Calculations on rutile-type RuO2 (shear strain of +3% between the [110] and [001] directions) with DFT (LDA) yield an electronic density of states near the Fermi level (within about 0.2 eV) of 0.572 states/eV per atom, an energy difference ΔE with respect to the unstrained lattice of 3.324 meV per atom and a τ_shear of 3.534 GPa.
With PET-OMAD-S (machine-learned potential), we obtain for YLuH2O2S2 [Pm] (+2.4% biaxial strain parallel to (001), zero out-of-plane strain) an energy difference ΔE with respect to the unstrained lattice of 7.593 meV per atom and a direction-averaged in-plane stress σ_ip (positive for tension) of 3.340 GPa.
With DFT (LDA), we obtain for RbLiRhF6 [P312] a calculated energy gap of 0.00 eV.
Calculations on dry ice (CO2) with r2SCAN+D3(BJ) (remark: doubtful) yield an orientationally averaged effective hole mass (harmonic average) of 4.271 m0.
Calculations on SnMoSeTe3 [P-6m2] with rev-vdW-DF2 yield a ΔH_f of -0.11 eV per atom.
With DFT (LDA), we obtain for VIr4Fe3 [I4/mmm] (remark: not the ground state; doubtful: it includes the strain energy of another functional's geometry) a ΔH_f of -0.12 eV per atom.
Calculations on MgGeN2 [R-3m] with PET-OMat-S (machine-learned potential) yield an average volume per atom of 14.2 Å³/atom.
With DFT-PBEsol, we obtain for CaSc2O4 [Fd-3m] (remark: without LO-TO splitting) an ω_max(Γ) of 624 cm⁻¹.
With DFT-PBEsol, we obtain for Pb3SnS4 [Cmmm] (at 3 GPa) an average volume per atom of 24.0 Å³/atom.
With r2SCAN+rVV10, we obtain for Mg3CdO4 [Cmmm] a calculated energy gap of 3.10 eV.
Calculations on YCuSi [P4/nmm] (at 3 GPa) with DFT-r2SCAN yield an a-axis lattice constant of 4.047 angstrom, a c of 6.529 angstrom, a calculated density of 5.608 g/cm^3, an average nearest-neighbor distance ⟨d_NN⟩ of 2.618 angstrom, a shortest Si nearest-neighbour distance of 2.478 angstrom and a longest center-to-vertex distance in the Si coordination polyhedron of 2.478 angstrom.
Calculations on Sc2Zn2O5 [P-3m1] with DFT (LDA) yield an orientationally averaged effective hole mass (harmonic average) of 1.232 m0.
With PET-MAD-S 1.6 (machine-learned potential), we obtain for V2Au2Al3Ga [Fmmm] a bulk modulus B_0 of 146 GPa.
Calculations on C34H20F4O2 [P-1] (at 4.5 GPa) with r2SCAN+rVV10 (remark: doubtful) yield an orientationally averaged effective hole mass (harmonic average) of 1.432 m0.
Calculations on V2Se3Te [P-6m2] with rev-vdW-DF2 yield a total magnetic moment per atom of 0.29 Bohr magnetons per atom.
Calculations on Cu3Au-type ScIr3 (at 2 GPa) with DFT-PBEsol yield an average volume per atom of 14.7 Å³/atom.
With TASK, we obtain for TiMo3Se6Te2 [Imm2] (at 4 GPa) an electronic density of states near the Fermi level (within about 0.4 eV) of 0.368 states/eV per atom.
Experimentally, unstrained MgTa2O6 (P42/mnm) has a band gap of 4.28 eV (absorption edge in optical transmission). Calculations on MgTa2O6 [P42/mnm] (-1.5% isotropic strain within the (001) plane) with DSH yield a calculated energy gap of 5.45 eV.
Calculations on Ca7Bi3O2 [I4/mmm] with HSEsol yield a calculated energy gap of 0.00 eV.
Calculations on Cr4PtPd2Ni3 [P4mm] with BLYP (remark: not the ground state) yield an electronic density of states near the Fermi level (within about 0.2 eV) of 1.163 states/eV per atom and a degree of spin polarisation around E_F of 4.27 %.
With SevenNet-0 (machine-learned potential), we obtain for La2MnCo3As4 [P-4m2] a wavenumber of the lowest-lying optical phonon at the Brillouin zone centre (negative if imaginary) of 63.15 cm⁻¹.
With revTPSS, we obtain for Ni3Au2Zn3 [P-4m2] (-0.75% uniaxial strain along [001]) an electronic density of states near the Fermi level (within about 0.2 eV) of 0.363 states/eV per atom, an energy difference ΔE with respect to the unstrained lattice of 0.484 meV per atom and a uniaxial stress (tension positive) of -0.706 GPa.
Calculations on AsS2 [C2/m] with r2SCAN+D3(BJ) yield a ΔH_f of -0.14 eV per atom.
With DFT-HSE06, we obtain for Sc5Ag4Zn [P4/mmm] an electronic density of states near the Fermi level (within about 0.2 eV) of 0.591 states/eV per atom.
With DFT-PBEsol, we obtain for Co4Ga3Sn [R-3m] an electronic density of states near the Fermi level (within about 0.2 eV) of 0.470 states/eV per atom, a degree of spin polarisation around E_F of 30.34 %, a shear modulus (VRH average) of 68.92 GPa, a polycrystalline Young's modulus (Hill) of 183.4 GPa, a C11 of 296.5 GPa and a C12 of 134.9 GPa.
Calculations on Rb2GeBr4 [I4/mmm] with PET-MAD-S 1.6 (machine-learned potential) yield a bulk modulus B_0 of 18 GPa.
Calculations on Ba2Ca2SbBiSe [I4mm] with DFT-PBEsol yield a calculated energy gap of 0.39 eV.
With DFT-PBEsol, we obtain for Mg3Y4Fe2 [P2/m] a total magnetic moment per atom of 0.25 Bohr magnetons per atom.
Calculations on Hf2CN [P4/mmm] with DFT-HSE06 yield an electronic density of states near the Fermi level (within about 0.4 eV) of 0.174 states/eV per atom.
With DFT-r2SCAN, we obtain for Cd6SSe2Te3 [Pmm2] (remark: doubtful) a static k value of 10.6.
With HSE06+D3, we obtain for SO2Cl2 [Fdd2] (at 1 GPa) a longest center-to-vertex distance in the O coordination polyhedron of 1.408 angstrom and a ΔV/V_0 of -9.023 %.
Calculations on AgCuHgSiS4 [I-4] with PET-OMAD-S+D3(BJ) (machine-learned potential) yield an average volume per atom of 19.5 Å³/atom.